Calculated properties

Calculations on Cs2NaBiCl6 (Fm-3m) with revPBE+D3 yield a formation energy of -1.79 eV per atom.
With optB86b-vdW, we obtain for perovskite GaNdO₃ a formation energy of -2.83 eV per atom.
With r²SCAN0, we obtain for tetragonal ZrO₂ a formation energy of -3.81 eV per atom. In experiments on ZrO2 (phase not stated), the formation enthalpy is -1100.8 kJ/mol (298 K).
Calculations on InCdCsTe₃ (#15) with r2SCAN yield a formation energy of -0.82 eV per atom.
With HSE06+D3, we obtain for natisite-type TiLi₂GeO₅ a formation energy of -2.47 eV per atom.
With r2SCAN, we obtain for Pb₂RbBr₅ (#140) a formation energy of -1.33 eV per atom.
Calculations on B11 TiAg (P4/nmm) with LDA yield a formation energy of -0.08 eV per atom. As measured, it has a formation enthalpy of -3.199 kJ/mol (powder, direct synthesis calorimetry).
Calculations on La₂O₆S (#15) with r²SCAN0 yield a formation energy of -3.03 eV per atom.
Calculations on Nb2AlC MAX phase (P63/mmc) with PBE0 yield a formation energy of -0.68 eV per atom.
Calculations on dolomite CaMg(CO3)2 (R-3) with optB86b-vdW yield a formation energy of -2.31 eV per atom. Experimentally, it has a formation enthalpy of -557.29 kcal/mol, or -2.4166 eV/atom (298 K).
Calculations on rhombohedral Sb₂Te₃ (#166) with PBE+D3 yield a formation energy of -0.12 eV per atom. Measurements on Sb2Te3 (R-3m) find a formation enthalpy of -56.5 kJ/mol (rhombohedral, 298 K).
Calculations on Sn₂Na₃ClF₆ (#167) with SCAN yield a formation energy of -2.58 eV per atom.
With r2SCAN, we obtain for wurtz-kesterite SnZnLi₂Se₄ a formation energy of -0.95 eV per atom.
With vdW-DF-cx, we obtain for 1T-TiSe₂ a formation energy of -1.15 eV per atom.
With vdW-DF-cx, we obtain for phenakite-type MoLi₂O₄ a formation energy of -2.22 eV per atom. Experimentally, it has a formation enthalpy of -1520 kJ/mol (298.15 K, National Bureau of Standards evaluation of thermochemical measurements).
Calculations on c-In₂O₃ with r²SCAN+D3 yield a formation energy of -1.89 eV per atom. Experimentally, it has a formation enthalpy of -222.47 kcal/mol (298 K).